Task: estimate the DFT-PBEsol result for rutile CoF2.
Answer: volume 11.4 Å^3/atom
In experiments on it, the volume is 11.69 Å³/atom (diffraction).

Task: estimate the MACE-MPA-0 (machine-learned potential) result for CuCrS2 in R3m, rhombohedral.
Answer: volume 16.7 Å^3/atom
As measured, CuCrS2 (R3m) has a volume of 16.35 Å³/atom (300 K, diffraction).

Q: What does PET-OMat-S (machine-learned potential) give for TaNS in P4/nmm, tetragonal?
A: The volume is 12.9 Å^3/atom.

Q: What does DFT-r2SCAN give for NiAl5 in P2/m?
A: The volume is 14.5 Å^3/atom.